{"compound": "gamma-InSe", "space_group": "R3m", "system": "-1% uniaxial strain along [1-100]", "method": "HSE06+D3", "calculated energy gap [eV]": 1.30, "measured": "unstrained InSe (γ, R3m): band gap = 1.25 eV (single crystal, 298 K, PL peak energy, exfoliated multilayer flake about 20 nm thick, photoluminescence)"}
{"compound": "ordered Mg0.5Hg0.5O", "space_group": "R-3m, no. 166", "method": "DD-RSH-CAM", "calculated energy gap [eV]": 4.26}
{"compound": "ordered Ga0.25Al0.75N", "space_group": "P-4m2, no. 115", "system": "+2% biaxial strain in the (100) plane, other dimensions held", "method": "GW (G0W0 from r2SCAN)", "calculated energy gap [eV]": 4.55, "measured": "Ga0.25Al0.75N (alloy, wurtzite, P63mc): band gap = 5.25 eV (film, 300 K, deep-UV photoluminescence)"}
{"compound": "delafossite CuScO2", "space_group": "R-3m, no. 166", "system": "-2.4% uniaxial strain along [0001]", "method": "hybrid DFT (HSE06)", "calculated energy gap [eV]": 3.61, "measured": "unstrained CuScO2 (3-layer polytype, R-3m): optical gap = 3.88 eV (powder, UV-vis absorption spectra)"}
{"compound": "Mg2BaS3", "space_group": "P-3m1, no. 164", "method": "hybrid DFT (HSE06)", "calculated energy gap [eV]": 2.60}
{"compound": "MgNi2AuN", "space_group": "P4/mmm", "method": "DFT (r2SCAN)", "calculated energy gap [eV]": 0.00}
{"compound": "Al6Cu", "space_group": "C2/m, no. 12", "method": "hybrid DFT (HSE06)", "calculated energy gap [eV]": 0.00}
{"compound": "GeSb2Se4", "space_group": "R-3m, no. 166", "system": "-1.5% uniaxial strain along [0001]", "method": "rVV10", "calculated energy gap [eV]": 0.00}